Computed values

CuAsSe4 (C2/m), +3.6% shear strain between [100] and [010] by HSE06 -> density of electronic states g(E) within roughly 0.2 eV on either side of the Fermi level 0.424 states/eV per atom
Pt2LaGe2 (I4/mmm), cell parameters taken from UPt2Ge2 by HSE06 -> density of electronic states g(E) within roughly 0.4 eV on either side of the Fermi level 0.536 states/eV per atom
V6Cr2Mo3In (Immm), at 12 GPa by r²SCAN -> distance from molybdenum to the furthest atom in its first coordination sphere 3.005 angstrom, relative volume change -4.968 %
HgSnPb3Te5 (R3m) by GW (G0W0@r2SCAN) -> theoretical bandgap energy 0.33 eV
InCu3AuAg (P3m1) by HSE06 -> heat of formation -0.06 eV per atom
Ag3PO4 (P-43n), uniaxial [001] strain of -0.8% by MACE-MPA-0 (machine-learned potential) -> atomic volume 14.3 Å³/atom; vs measured: unstrained Ag3PO4 (P-43n): volume = 13.68 Å³/atom (diffraction)
tetragonal MoGe2, uniaxial [100] strain of +1.5% by vdW-DF-cx -> atomic volume 15.3 Å³/atom; vs measured: unstrained MoGe2 (Pnma): volume = 15.65 Å³/atom (diffraction)
Pt5Cr (Pm), +2.4% [010] uniaxial strain, lateral dimensions fixed by MS-PBEl -> total magnetic moment per atom 0.00 μB/atom